Calculated properties

When AgZnPS4 [I-4] is calculated with r2SCAN meta-GGA, the occupied S 3p band centre relative to the VBM is -2.95 eV. We ran r²SCAN+rVV10 on Sc(IO3)3 [R-3] and found that its average Sc Bader charge is 2.19 e, its average I Bader charge is 2.74 e and its average O Bader charge is -1.16 e. We ran r2SCAN meta-GGA on Pt12Ga3Ge [P4/mmm] and found that its N(EF) is 0.53 per eV per atom. When Cr12Al17 [I-43m] is calculated with r2SCAN meta-GGA (remark: With all its spins parallel, the crystal lies 166 meV per spin above this order in r2SCAN, which is far less than in the model. So its spins don't follow the model, and none of these values can be relied on), the Curie–Weiss temperature is -2300 K. When TaNb2B6 [P6/mmm] is calculated with r2SCAN meta-GGA, the heat of formation is -0.73 eV atom⁻¹. When Ho3Cu4Sn4 [Immm] is calculated with r2SCAN meta-GGA, the volume-specific absorption cross-section σ_abs/V of a small sphere in H₂O (400–700 nm) is 12 μm²/μm³ and the volume-specific absorption cross-section σ_abs/V of a small sphere in H₂O (700–1350 nm) is 4.9 μm²/μm³. When Eu2Si [Pnma] is calculated with r2SCAN meta-GGA, the mean Bader atomic volume of europium is 23.8 Å³ and the mean Bader atomic volume of silicon is 40.1 Å³. We ran r2SCAN meta-GGA on AgAs [P2_12_12_1] and found that its N(EF) is 0.060 per eV per atom. When CuNbSe2 [P2_1/m] is calculated with r2SCAN meta-GGA, the Re εr at 633 nm wavelength is 10 and the absorptive part ε2 of the complex permittivity for 633 nm light is 7.0. When YCu8Ag3 [R3m] is calculated with r2SCAN meta-GGA, the imaginary part of the interband dielectric function at 3 eV is 10 and the imaginary part of the interband dielectric function at 5 eV is 4.8. When LaCuAgSi2 [I-4m2] is calculated with r2SCAN meta-GGA, the maximum ρλ over the transport axes is 18.7 ×10⁻¹⁶ Ω m². We ran r²SCAN+rVV10 on Rb3Np2PuTe6 [P-31m] and found that its Pu 5f electron count per atom (filled states) is 5.4, its occupied Pu 5f band centre relative to the VBM is -0.85 eV, its Te 5s electron count per atom (filled states) is 1.7, its occupied Te 5s band centre relative to the VBM is -10.38 eV, its Te 5p electron count per atom (filled states) is 4.7 and its occupied Te 5p band centre relative to the VBM is -2.03 eV. We ran r2SCAN meta-GGA on Sc3Au [Pnma] and found that its colour parameter L* is 75, its CIELAB a* is 3, its CIELAB b* (+ yellow, − blue) is 4 and its CIE 1976 a,b chroma is 5. When CaTeF6 [Fm-3m] is calculated with r2SCAN meta-GGA, the average Ca Bader charge is 1.72 e, the average Te Bader charge is 2.82 e and the average F Bader charge is -0.76 e. When Ba2CeZnSe5 [Cmc2_1] is calculated with r²SCAN+rVV10, the convex hull distance ΔE_hull is 8 meV atom⁻¹, the atomisation energy per atom is 4.55 eV atom⁻¹ and the mass per unit volume is 5.55 g cm⁻³. We ran r2SCAN meta-GGA on La2Zn5In3 [Ibam] and found that its imaginary part of the interband dielectric function at 3 eV is 15 and its imaginary part of the interband dielectric function at 5 eV is 6.7. We ran r²SCAN+rVV10 on Rb2Si2S5 [C2/c] and found that its average Rb Bader charge is 0.84 e, its average Si Bader charge is 2.69 e and its average S Bader charge is -1.41 e. When FeIn2SnO6 [P1] is calculated with r²SCAN+U, the convex hull distance ΔE_hull is 27 meV atom⁻¹, the mass per unit volume is 6.80 g cm⁻³ and the E_form (SOC) is -1.818 eV atom⁻¹. When La3Cu2Ag [P-3m1] is calculated with r2SCAN meta-GGA, the heat of formation is -0.15 eV atom⁻¹. We ran r2SCAN meta-GGA on Sc5NiAl4 [P4/mmm] and found that its unscreened free-carrier plasma energy ħω_p is 3.35 eV, its minimum unscreened ħω_p over polarizations is 2.68 eV, its first (lowest) plasmon energy is 14.46 eV, its localised surface plasmon Q factor (−ε1/ε2) for 633 nm light is 0.00, its solar absorptance of an opaque sample is 45 % and its luminous transmittance T_lum for a 10 nm thin film is 21 %. When AgInS2 (silver indium sulfide) [R-3m] is calculated with r2SCAN meta-GGA, the volume per atom is 24.0 Å3/atom. In experiments on AgInS2 (Pna21), the volume is 24.22 Å³/atom (diffraction). When YHf3Rh4 [R-3m] is calculated with r2SCAN meta-GGA, the plasma frequency ωp is 3.61 eV, the root-mean-square Fermi velocity is 4.62 ×10⁵ m/s, the ρ·λ is 18.4 ×10⁻¹⁶ Ω m², the lowest free-carrier plasma energy is 3.07 eV, the maximum Drude plasma frequency is 3.85 eV and the product of bulk resistivity and mean free path (ρ0λ) along the optimal axis is 16.6 ×10⁻¹⁶ Ω m². We ran r2SCAN meta-GGA on LaY2Cu3 [P4/mmm] and found that its compression modulus is 68 GPa. We ran r2SCAN meta-GGA on Pd2Pt4Sb [P1] and found that its Pd 4d electron count per atom (filled states) is 9.3, its occupied Pd 4d band centre relative to EF is -2.76 eV, its Pt 5d electron count per atom (filled states) is 9.0, its occupied Pt 5d band centre relative to EF is -3.20 eV, its Sb 5s electron count per atom (filled states) is 1.6 and its occupied Sb 5s band centre relative to EF is -10.59 eV.